First-principles data

Task: estimate the r2SCAN+D3(BJ) result for BiSbSeTe2 [Cm] (-2.4% uniaxial strain along [100]).
Answer: unit cell dimension a 20.17 Å, b 4.271 Å, cell length c 7.410 Å, crystal density 6.977 g/cm^3, mean nearest-neighbour (NN) spacing 2.927 Å and shortest bond length from Se to its first coordination sphere 2.719 Å

Q: What does r2SCAN+D3(BJ) give for tetrafluorogermane [#139] (at 2 GPa)?
A: The V/N is 10.7 Å³ per atom.
Experiment gives GeF4 (I-43m) at ambient pressure a volume of 16.50 Å³/atom (diffraction).

Q: What does PBEsol give for manganese monoselenide [#36] (-1% uniaxial strain along [010])?
A: The V/N is 23.0 Å³ per atom.
Measurements on unstrained MnSe (P63mc) find a volume of 24.70 Å³/atom (diffraction).

Task: estimate the PBEsol result for SnSiO4 [#4] (at 7.5 GPa).
Answer: theoretical electronic band gap 2.41 eV

Task: estimate the PBE result for a sheet of SnPt2S6 (remark: doubtful).
Answer: electron effective mass m* 1.87 m_0

Task: estimate the PBE result for PdIrGeSi [#31].
Answer: crystal density 10.72 g/cm^3, mean nearest-neighbour (NN) spacing 2.442 Å, unit cell dimension a 3.590 Å, b 5.585 Å, cell length c 6.173 Å and Ir-site bond length averaged over the 9 nearest neighbours 2.662 Å

Task: estimate the r2SCAN result for Cd5S3SeTe [#44].
Answer: electron effective mass m* 0.12 m_0

Task: estimate the GFN1-xTB (tight binding) result for GeSi4C5 [R3m] (+3% biaxial strain in the (0001) plane).
Answer: hole effective mass (harmonic mean over directions) 0.836 m_0, E_strain 28.87 meV/atom and mean in-plane stress σ∥ (positive = tensile) 12.76 GPa

Task: estimate the PBEsol result for FeZnO2 [#12] (remark: not the ground state).
Answer: V/N 9.7 Å³ per atom

Q: What does GW (G0W0@PBE) give for half-Heusler titanium nickel stannide [#216] (+2.25% biaxial strain in the (001) plane)?
A: The theoretical smallest direct gap is 1.470 eV.

Task: estimate the LDA result for Sc3AlO6 [R3].
Answer: electron effective mass m* 2.35 m_0

Q: What does PBE give for Ruddlesden-Popper Sr2TiO4 [I4/mmm]?
A: The theoretical electronic band gap is 1.99 eV.
Measurements on it find a band gap of 3.52 eV (powder, 295 K, diffuse reflectance).

Q: What does r2SCAN+rVV10 give for anatase TiO2 [I41/amd]?
A: The V/N is 11.4 Å³ per atom.
As measured, it has a volume of 11.17 Å³/atom (diffraction).

Task: estimate the PBEsol result for Zr2GeSiO8 [P3m1].
Answer: crystal density 2.386 g/cm^3, mean nearest-neighbour (NN) spacing 1.767 Å, unit cell dimension a 5.672 Å, cell length c 10.27 Å and Zr-site bond length averaged over the 4 nearest neighbours 1.926 Å

Q: What does r2SCAN give for copper antimony disulphide [#160] (at 8 GPa)?
A: The V/N is 19.4 Å³ per atom.
In experiments on CuSbS2 (Pnma) at ambient pressure, the volume is 20.70 Å³/atom (diffraction).

Task: estimate the PBEsol result for TiWO5 [I4mm] (remark: doubtful).
Answer: electron effective mass m* 0.37 m_0